Al1 Cu1 F6 in #148 by LDA+U (remark: doubtful) -> hole conductivity effective mass (directional harmonic mean) 6.006 mₑ
Sr2ZnO3 in Immm, S substituting for O (next to 1 Zn), 1 in 15 by DD-PBE0 -> theoretical largest gap near E<sub>F</sub> 3.174 eV, theoretical highest occupied to lowest unoccupied eigenvalue gap 3.174 eV
RuRh2Pt in I4/mmm, (100) surface, 9.5 Å film by r2SCAN meta-GGA -> average nearest-neighbor distance 2.641 Å, film thickness t from the outermost nuclear positions 7.612 Å, closest atom–atom distance 2.606 Å
Sc2ZrAl5 in I4/mmm, neutral Zr-on-Sc antisite, 32-atom cell by MS-B86bl -> DOS near E<sub>F</sub> (about ±0.4 eV) 0.475 states/eV per atom
Pb4SnS5 in R-3m, (11-20) surface, 4.2 Å film by r2SCAN meta-GGA -> CBM depth below vacuum 3.03 eV
Co2 Fe2 Ge1 in #166, (0001) surface, 8.2-Å-thick slab by r2SCAN meta-GGA -> average nearest-neighbor distance 2.355 Å, film thickness t from the outermost nuclear positions 7.090 Å, closest atom–atom distance 2.333 Å
ilmenite zinc metastannate, (0001) surface, 9.4-Å-thick slab by DFT (PBEsol) -> E<sub>surf</sub> 0.47 J/m2
D03-ordered triiron aluminide, substitutional Ru on the Fe site (next to 8 Fe), site fraction 1/24 by DFT (PBEsol) -> DOS near E<sub>F</sub> (about ±0.4 eV) 1.072 states/eV per atom, spin polarization ratio near the Fermi energy -15.87 %, total spin moment per cell 44.58 μB, largest local spin magnetic moment μ<sub>spin</sub> 2.373 μB
Al3 Ga1 In2 P6 in #156 by r2SCAN meta-GGA -> unit cell dimension a 3.953 Å, lattice parameter c 19.59 Å
La2 S1 Te2 in #36, substitutional Bi on the Te site (10-fold site), site fraction 1/12 by RS-DDH -> theoretical largest gap near E<sub>F</sub> 0.988 eV, theoretical highest occupied to lowest unoccupied eigenvalue gap 0.988 eV, total spin moment per cell 1 μB, largest local spin magnetic moment μ<sub>spin</sub> 0.409 μB
cubic titanium trialuminide, (111) surface, 6.8-Å-thick slab by r2SCAN+rVV10 -> vacuum work function 4.64 eV
Ir1 O6 Sr3 in #14 by DFT (PBEsol) (remark: not the ground state; doubtful: two programs disagree under PBEsol) -> largest local spin magnetic moment μ<sub>spin</sub> 1.287 μB
In2 Li2 S1 Te3 in #5, substitutional I on the Te site (site 1 of 2), site fraction 1/12 by r2SCAN meta-GGA -> ΔE<sub>sub</sub> 0.69 eV
C1 Hf2 S1 in #160, substitutional N on the S site, with 6.25% nitrogen by DFT (PBEsol) -> DOS near E<sub>F</sub> (about ±0.4 eV) 0.120 states/eV per atom
Hf4Ti2SiGe3 in Amm2 by DFT-LDA (remark: doubtful: it includes the strain energy of another functional's geometry) -> mixing energy relative to Hf<sub>2</sub>TiSi<sub>2</sub> and Hf<sub>2</sub>TiGe<sub>2</sub> in the P4/mbm structure 0.583 meV atom⁻¹
S2 Sb2 Se1 in #12, neutral Se vacancy, 30-atom cell, μ<sub>i</sub> = μ<sub>i</sub>(pure element) by DFT-LDA (remark: doubtful: it includes the strain energy of another functional's geometry) -> defect formation energy 1.84 eV
K2 Pd1 S2, (100) film, ~9 Å thick, outermost K replaced by Na by r2SCAN meta-GGA -> DOS near E<sub>F</sub> (about ±0.2 eV) 0.196 states/eV per atom
Er1 Zn1, (110) film, slab thickness of about 7 Å by DFT (PBEsol) -> unit cell dimension a 3.506 Å, length of lattice vector b 4.958 Å, average nearest-neighbor distance 2.990 Å, thickness excluding van der Waals radii 4.967 Å
Co1 In5 Yb1 in #123 by r2SCAN meta-GGA -> unit cell dimension a 4.541 Å, lattice parameter c 7.434 Å; vs experimental value: a = 4.559, c = 7.433 Å (diffraction)
NiCo<sub>2</sub>O<sub>4</sub> (nickel cobaltite) in #141, substitutional Pt on the Ni site, site fraction 1/4 by BEEF-vdW (remark: doubtful: it includes the strain energy of another functional's geometry) -> ΔE<sub>sub</sub> 2.91 eV
Co4 Ni2 Pt1 in #160 by EV93 -> net spin moment 1.24 μ_B/atom
Pd2 Sb1 Sn4 in #166, substitutional Cu on the Pd site, site fraction 1/8 by PET-OMat-S (machine-learned potential) -> ΔE<sub>sub</sub> 1.06 eV
NaCl-type cerium monoxide, neutral Ce vacancy, supercell of 32 atoms by r2SCAN meta-GGA -> mean radial shift ⟨Δr⟩ of the defect's first neighbours (negative if inward) 0.051 Å, largest displacement magnitude among host-lattice atoms 0.051 Å
Sr3Cu2Sn4 in C2/m, (001) surface, 9.1 Å film by vdW-DF-cx -> vacuum work function 2.31 eV
Ba2GaSe in Cmcm, (001) surface, 9.0 Å film by DFT (PBEsol) -> E<sub>surf</sub> 0.62 J/m2
Ag1 Al1 Sc4 Zn2 in #166 by r2SCAN meta-GGA -> DOS near E<sub>F</sub> (about ±0.4 eV) 0.698 states/eV per atom
Co2 Fe3 in #123, (101) surface, 11.0-Å-thick slab by GAM (remark: doubtful: it includes the strain energy of another functional's geometry) -> E<sub>surf</sub> 2.85 J/m2
Nb1 Ni2 Pt6 in #12, (100) surface, 22.0-Å-thick slab by HSE12s (remark: doubtful: it includes the strain energy of another functional's geometry) -> E<sub>surf</sub> 1.77 J/m2
Mo4 Ni3 in #65, substitutional Pb on the Mo site (15-fold site), site fraction 1/16 by optB88-vdW -> DOS near E<sub>F</sub> (about ±0.4 eV) 1.127 states/eV per atom
Ga3 La1 Pt1 in #107, (100) surface, 10.8-Å-thick slab by DFT (PBEsol) -> vacuum work function 4.09 eV
PbSe2 in Pa-3, (110) surface, 5.1 Å film by DFT (PBEsol) -> CBM depth below vacuum 3.64 eV
Cu2 Mg1 Se4 Sn1 in #121, neutral Sn vacancy, supercell of 32 atoms by SOGGA (remark: doubtful: the moment doesn't fit the electron count, so bands are partly filled on this k-mesh) -> total spin moment per cell 0.790 μB, largest local spin magnetic moment μ<sub>spin</sub> 0.043 μB